Simulation summary

compound, space group, system, method, remark, result, measured
Ru3Rh, P-6m2, "-1.5% (0001) biaxial strain, out-of-plane dimension fixed", PBE, -, lowest zone-center optical phonon frequency (negative if imaginary) 126.2 cm⁻¹, -
MgZnO2, P3m1, -, LDA, -, lowest zone-center optical phonon frequency (negative if imaginary) 127.5 cm⁻¹, -
TaRuO4, Cmmm, -, PET-OMat-S (machine-learned potential), -, lowest zone-center optical phonon frequency (negative if imaginary) 36.60 cm⁻¹, -
V2CoNiSi8, R3m, -, SevenNet-l3i5 (machine-learned potential), -, lowest zone-center optical phonon frequency (negative if imaginary) 101.4 cm⁻¹, -
boron antimonide (BSb), -, two-dimensional (2D) nanosheet, r2SCAN, -, lowest zone-center optical phonon frequency (negative if imaginary) 106.8 cm⁻¹, -
NbSe2, -, "sheet, +0.5% biaxial strain in its plane", LDA, -, lowest zone-center optical phonon frequency (negative if imaginary) 126.1 cm⁻¹, -
CsReSe4, I4_1/amd, -, MACE-MPA-0+D3(BJ) (machine-learned potential), -, lowest zone-center optical phonon frequency (negative if imaginary) -27.10 cm⁻¹, -
Al4Sb3P, P-43m, -, PBEsol, -, lowest zone-center optical phonon frequency (negative if imaginary) 65.26 cm⁻¹, -
B2 ruthenium aluminide, -, uniaxial strain ∥ [111]: +1%, PET-OMAD-S (machine-learned potential), -, lowest zone-center optical phonon frequency (negative if imaginary) 302.3 cm⁻¹, -
InGaAl2Sb4, Pmm2, under 2 GPa, PBEsol, -, lowest zone-center optical phonon frequency (negative if imaginary) 36.54 cm⁻¹, -
In3GaSe3S, P3m1, -, r2SCAN+D3(BJ), -, lowest zone-center optical phonon frequency (negative if imaginary) 17.66 cm⁻¹, -
rutile germanium oxide, P4_2/mnm, -, LDA, -, lowest zone-center optical phonon frequency (negative if imaginary) 154.1 cm⁻¹; average high-frequency dielectric constant 4.270; zero-frequency electronic refractive index (directional average) 2.066, "electronic permittivity 4.4 (along c), refractive index 2.05 (tetragonal, rutile)"
Nb3MoO8, Cmmm, -, PET-OMat-S (machine-learned potential), -, lowest zone-center optical phonon frequency (negative if imaginary) 88.29 cm⁻¹, -
InGaSe2, R3m, -2.4% equibiaxial strain in (0001), SevenNet-l3i5+D3(BJ) (machine-learned potential), -, lowest zone-center optical phonon frequency (negative if imaginary) 35.56 cm⁻¹, -
ZrVO4, P-4m2, -, PET-OMat-S (machine-learned potential), -, lowest zone-center optical phonon frequency (negative if imaginary) -85.73 cm⁻¹, -
TaAgAl2, I4/mmm, -, PET-OMat-S (machine-learned potential), -, lowest zone-center optical phonon frequency (negative if imaginary) 51.85 cm⁻¹, -
Mg2PBr, P3m1, -3.6% equibiaxial strain in (0001), PBE, -, lowest zone-center optical phonon frequency (negative if imaginary) 71.07 cm⁻¹, -
SrPbAsI, Pmm2, -, PET-OMAD-S+D3(BJ) (machine-learned potential), -, lowest zone-center optical phonon frequency (negative if imaginary) -46.07 cm⁻¹, -
zinc-blende aluminum arsenide, -, strained +6.75% in shear between [110] and [001], PBEsol, -, lowest zone-center optical phonon frequency (negative if imaginary) 344.8 cm⁻¹; average high-frequency dielectric constant 9.710, "unstrained AlAs (zincblende, F-43m): electronic permittivity 8.18"
CdSn5O6, Cm, -, MACE-MPA-0+D3(BJ) (machine-learned potential), -, lowest zone-center optical phonon frequency (negative if imaginary) 44.13 cm⁻¹, -
In2PAs, P-4m2, uniaxial strain ∥ [001]: -2%, LDA, -, lowest zone-center optical phonon frequency (negative if imaginary) 55.86 cm⁻¹, -
delta-ZrH2, Fm-3m, -, PBEsol, -, lowest zone-center optical phonon frequency (negative if imaginary) 1082 cm⁻¹, -
CdHgI4, P-4m2, -, PBE+D3(BJ), -, lowest zone-center optical phonon frequency (negative if imaginary) 16.72 cm⁻¹; average high-frequency dielectric constant 5.349, -
GeSi3C6, Cm, -, GFN1-xTB (tight binding), doubtful: it relaxed to a cell whose proportions differ from the given one's by over 8%, lowest zone-center optical phonon frequency (negative if imaginary) 119.7 cm⁻¹, -
TaNbN2, P3m1, -, PET-OMAD-S (machine-learned potential), -, lowest zone-center optical phonon frequency (negative if imaginary) 113.1 cm⁻¹, -
GaAlO3, R32, +1% equibiaxial strain in (0001), PBEsol, -, lowest zone-center optical phonon frequency (negative if imaginary) 185.7 cm⁻¹; average high-frequency dielectric constant 3.818; zero-frequency electronic refractive index (directional average) 1.954; birefringence Δn (n_e − n_o) -0.037, -
Cd2HgS3, Imm2, -1.5% equibiaxial strain in (001), Stillinger-Weber (force field), -, lowest zone-center optical phonon frequency (negative if imaginary) 85.71 cm⁻¹, -
Ag2CuNbO4, P-6m2, -, MACE-MPA-0 (machine-learned potential), -, lowest zone-center optical phonon frequency (negative if imaginary) -105.1 cm⁻¹, -
BaAuTeF, P4/nmm, -, PBE+D3(BJ), -, lowest zone-center optical phonon frequency (negative if imaginary) -26.95 cm⁻¹, -
lithium zirconium nitride (Li2ZrN2), P-3m1, uniaxial strain ∥ [11-20]: -1.5%, PBEsol, -, lowest zone-center optical phonon frequency (negative if imaginary) 209.5 cm⁻¹; average high-frequency dielectric constant 7.752, -
VNiSi, F-43m, at the lattice parameters of TaNiSi, r2SCAN, -, lowest zone-center optical phonon frequency (negative if imaginary) 213.6 cm⁻¹, -
Al4SbAs3, P-43m, "+1.5% biaxial strain in the (001) plane, other dimensions held", PBE, -, lowest zone-center optical phonon frequency (negative if imaginary) 85.62 cm⁻¹, -